Within EAM (force field), Pt8Pd [I4/mmm] is found to have a Hill shear modulus of 63.48 GPa, an E_Hill of 177.2 GPa, a c11 of 376.0 GPa, a c12 of 221.3 GPa, a c13 of 253.3 GPa and a c33 of 345.1 GPa. Within HSE06, LiAcSbH [P3m1] is found to have a calculated band gap Eg of 1.73 eV. Within SevenNet-l3i5 (machine-learned potential), Al2In2SnO8 [C2/m] is found to have a Hill shear modulus of 57.12 GPa, an E_Hill of 149.1 GPa, a maximum zone-centre phonon frequency ω_max of the modelled cell of 800.1 cm-1, an excess enthalpy over a mechanical mixture of C2/m In4SnO8 and C2/m Al4SnO8 of -22.45 meV/atom, a Poisson's ratio (Hill) of 0.305 and a vL (polycrystal) of 6.289 km s⁻¹. YIn3GaN5 [R3m] was studied in PET-OMat-S (machine-learned potential), where its lowest Γ-point phonon frequency excluding acoustic modes (imaginary reported as negative) equals 43.84 cm-1, its κl,avg (300 K) equals 28.57 W/(m K), its phonon thermal conductivity κph in the plane normal to c at 300 K equals 34.24 W/(m K) and its average lattice thermal conductivity of the isotopically pure crystal at 300 K equals 28.94 W/(m K). Within PBEsol, TiPtGe [P-62m] is found to have a c33 of 244.2 GPa, a c44 of 85.90 GPa, a Poisson's ratio (Hill) of 0.356, a vL (polycrystal) of 4.871 km s⁻¹, an aggregate shear-wave velocity VS of 2.305 km s⁻¹ and a Debye temperature from elastic wave velocities of 310.3 K. Within PBEsol, MgZnGeSe3S [P1] is found to have an average high-frequency dielectric constant of 7.123 and a zero-frequency electronic refractive index (directional average) of 2.669. PtPd3Mn4 [I4/mmm] was studied in r2SCAN, where its total magnetic moment per atom equals 0.00 Bohr magnetons per atom. Within HSE06, Ta4AlW5 [P4/mmm] (+1% biaxial strain in the (001) plane) is found to have a calculated band gap Eg of 0.00 eV. Mg2SnGeN4 [Pmn21] (-1% uniaxial strain along [100]) was studied in HSE06, where its calculated band gap Eg equals 2.80 eV. Within PBEsol, double perovskite Sr2AlTaO6 [Fm-3m] is found to have a lowest Γ-point phonon frequency excluding acoustic modes (imaginary reported as negative) of -55.41 cm-1. Within MACE-MPA-0 (machine-learned potential), NaGeSb [P3m1] is found to have a lowest Γ-point phonon frequency excluding acoustic modes (imaginary reported as negative) of 93.67 cm-1. Within PET-OMat-S (machine-learned potential), AlAsO4 [P3_121] (+1.5% biaxial strain in the (0001) plane, other dimensions held) is found to have an E_strained − E_unstrained of 1.393 meV/atom and an average of the two in-plane principal stresses (tension taken as positive) of 0.993 GPa. H2AlBr5 [P1] was studied in rVV10, where its lowest Γ-point phonon frequency excluding acoustic modes (imaginary reported as negative) equals 34.99 cm-1. Within vdW-DF3-opt2, Li3YSc2S3Te3 [P31m] (+1.6% biaxial strain in the (10-10) plane) is found to have a calculated band gap Eg of 1.09 eV. In the lab, MnCo2Si (Fm-3m) shows a saturation moment per atom of 1.195 μB (single crystal, 5 K, SQUID magnetometry). Heusler MnCo2Si was studied in SCAN, where its total magnetic moment per atom equals 1.25 Bohr magnetons per atom. Within SCAN+rVV10, Al3GaC2O2 [Fmm2] (+1.6% uniaxial strain along [010], other dimensions held) is found to have a calculated band gap Eg of 1.32 eV. Within HSE03+SOC, Cs2KRbTe2 [P-4m2] is found to have an electron effective mass m* of 0.32 m0. Experiment gives unstrained BN (cubic, F-43m) a refractive index of 2.097 (at 712.5 nm, 300 K). Experiment gives unstrained BN (hBN, P63/mmc) an exciton binding energy of 149 meV (single crystal, optical absorption and cathodoluminescence). BN [P-6m2] (-1.5% uniaxial strain along [1-100]) was studied in HSE06+BSE, where its binding energy of the first direct exciton equals 0.683 eV, its spectral position of the lowest-energy bright exciton equals 5.150 eV and its refractive index n at 589 nm with electron-hole interaction equals 2.175. Within PET-OMAD-S+D3(BJ) (machine-learned potential), chalcopyrite ZnGeSb2 [I-42d] is found to have a c44 of 33.32 GPa, a Poisson's ratio (Hill) of 0.304, a vL (polycrystal) of 3.881 km s⁻¹, an aggregate shear-wave velocity VS of 2.060 km s⁻¹ and a Debye temperature from elastic wave velocities of 228.3 K. Within HISS, AgCuAsO4 [I-4] (remark: doubtful: it relaxed to a cell whose proportions differ from the given one's by over 8%) is found to have a K0 of 62 GPa. Pb4SnSTe4 [R-3m] was studied in r2SCAN, where its harmonic average of the effective mass of holes over crystal directions equals 0.140 m0. Within GFN1-xTB (tight binding), Pd7In [I4/mmm] (remark: without LO-TO splitting) is found to have a highest optical phonon frequency at Γ of 185 cm-1. KRbAgRhF6 [F-43m] was studied in PET-MAD-S 1.6 (machine-learned potential), where its Hill shear modulus equals 12.26 GPa, its E_Hill equals 34.27 GPa, its maximum zone-centre phonon frequency ω_max of the modelled cell equals 514.1 cm-1, its Poisson's ratio (Hill) equals 0.397, its vL (polycrystal) equals 3.956 km s⁻¹ and its aggregate shear-wave velocity VS equals 1.633 km s⁻¹. AlGaTa2O8 [Cm] was studied in PBEsol, where its K0 equals 191 GPa.